DFT results

Task: estimate the GGA-PBEsol result for half-Heusler CoNbSb.
Answer: volume 17 Å³/atom

Task: estimate the r²SCAN result for cristobalite-type boron phosphate.
Answer: lattice thermal conductivity along a at 300 K by the Boltzmann equation in r2SCAN 54.68 W/(m K), lattice thermal conductivity along b at 300 K by the Boltzmann equation in r2SCAN 54.68 W/(m K), lattice thermal conductivity along c at 300 K by the Boltzmann equation in r2SCAN 47.39 W/(m K), free path beyond which half of the heat is carried at 300 K by the Boltzmann equation in r2SCAN 49.3 nm, mean lattice thermal conductivity with one isotope of each element at 300 K by the Boltzmann equation in r2SCAN 52.50 W/(m K) and share of the heat-carrying phonons' scattering that is by four-phonon collisions at 300 K by the Boltzmann equation in r2SCAN 9.1 %

Q: What does r²SCAN give for the (210) BeTe4Zn3 surface [P-43m, cubic]?
A: The surface energy is 0.4 J/m2.

Task: estimate the a photodiode's simulation (drift-diffusion, with HSE06's gap and AMSET on r²SCAN's bands) result for Tl2Cu2SnTe4 [Fmm2].
Answer: photodiode bandwidth 9.32 GHz, bandwidth-efficiency product 9.32 GHz and saturation current density 1305.6 A/cm²

Q: What does r²SCAN+rVV10 with independent particles and HSE06's gap, at 589 nm give for chalcopyrite silver aluminium sulfide [I-42d, tetragonal]?
A: The birefringence at 589 nm, if that lies below the direct gap is 0.066 and the refractive index at 589 nm, if that lies below the direct gap is 2.37.

Q: What does r²SCAN give for AuMnSe4 [P2/m, monoclinic]?
A: The volume is 23 Å³/atom.

Task: estimate the r²SCAN result for the (101) surface of LaBO3 [Pnma].
Answer: ionization potential 5.7 eV

Experimentally, CaSnO3 (Pnma) has an ionisation energy of 8.207 eV (film, 17 nm, in situ UPS).
Task: estimate the r²SCAN result for the (0001) ilmenite-type calcium stannate surface.
Answer: ionization potential 4.4 eV

Task: estimate the r²SCAN+rVV10 result for CaP2Si [I-42d, tetragonal].
Answer: magnetic moment 0.0 μB/atom

Task: estimate the r²SCAN result for LaNbSi [P4/nmm, tetragonal].
Answer: phonon-limited resistivity at 300 K along the best direction 43.40 μΩ cm

Q: What does r²SCAN give for GaTi4N3 [P63/mmc]?
A: The resistivity at 300 K is 49 μΩ cm.

Q: What does HSE give for PSbSr2Zn [Cmc21, orthorhombic]?
A: The theoretical least direct gap is 1.42 eV.

Task: estimate the r²SCAN result for BeK4P2 [R-3m, rhombohedral].
Answer: shear modulus 9 GPa and Young's modulus 23 GPa

Task: estimate the r²SCAN result for ZnAl2SnP4 [I-42m].
Answer: volume 22 Å³/atom

Q: What does HSE give for Cu2HgSSiTe3 [Cm, monoclinic] (temperature: 300)?
A: The lattice thermal conductivity along c at 300 K by the Boltzmann equation in HSE06 is 0.93 W/(m K).

Q: What does rev-vdW-DF2 give for KLiTe [P4/nmm]?
A: The magnetic moment is 0.0 μB/atom.

Task: estimate the r²SCAN result for BrCo2La2 [P-6m2, hexagonal].
Answer: volume 25 Å³/atom

Q: What does r²SCAN+U+rVV10 give for HoCrTeO6 [P-31c] (remark: 4f moments left out)?
A: The largest atomic moment is 2.42 μB, the magnetisation is 0.00 T and the lead of parallel spins over the best other order is -6 meV per magnetic atom.

Task: estimate the r²SCAN+rVV10 result for AgAs2In3Se2 [P-4m2, tetragonal].
Answer: shear modulus 19 GPa and Young's modulus 50 GPa

Q: What does strained cells' stresses (r²SCAN+rVV10) give for AlBi2BrSe4 [C2/m, monoclinic]?
A: The longitudinal modulus, as AMSET was given it is 62 GPa.

Task: estimate the r²SCAN+U result for B2GeNi5O10 [Pmc21, orthorhombic].
Answer: shear modulus 79 GPa and Young's modulus 206 GPa

Task: estimate the r²SCAN+rVV10 result for Au2Er7Te2 [C2/m, monoclinic] (remark: 4f moments left out; the magnetic order is undecided).
Answer: magnetic moment 0.1 μB/atom

Q: What does r²SCAN+rVV10 give for WTeSe [P-3m1]?
A: The formation energy is -0.3 eV/atom.

In the lab, ZnIn2Se4 (I-4) shows a smallest direct gap of 1.82 eV (thiogallate, 300 K, optical), a band gap of 1.82 eV and a density of 5.44 g/cm³ (defect chalcopyrite).
Q: What does HSE give for defect chalcopyrite zinc indium selenide?
A: The theoretical least direct gap is 1.96 eV, the theoretical band gap with spin-orbit coupling is 1.82 eV, the density is 5.22 g/cm³ and the energy above competing phases is -19 meV/atom.